[r²SCAN+D3] A15 V3Si (Pm-3n): lattice constant a = 4.648 Å [experimental value: a = 4.719 Å (cubic, single crystal, 80 K, undeformed, 24.6 at% Si, Kossel X-ray diffraction)]
[r²SCAN-L] beta-Ga2Se3 (Cc): lattice constant a = 6.741 Å, lattice constant b = 11.846 Å, lattice constant c = 6.709 Å, cell angle β = 108.56 degrees [experimental value: a = 6.661, b = 11.652, c = 6.649 Å (X-ray powder diffraction, on the paper's own axes)]
[hybrid DFT (HSE06)] β-potassium borohydride: lattice constant a = 4.724 Å, lattice constant c = 6.625 Å [experimental value: a = 4.684, c = 6.571 Å (diffraction)]
[DFT (LDA)] calcite-type iron borate: lattice constant a = 4.419 Å, lattice constant c = 13.357 Å [experimental value: a = 4.626, c = 14.493 Å (rhombohedral calcite structure, single crystal)]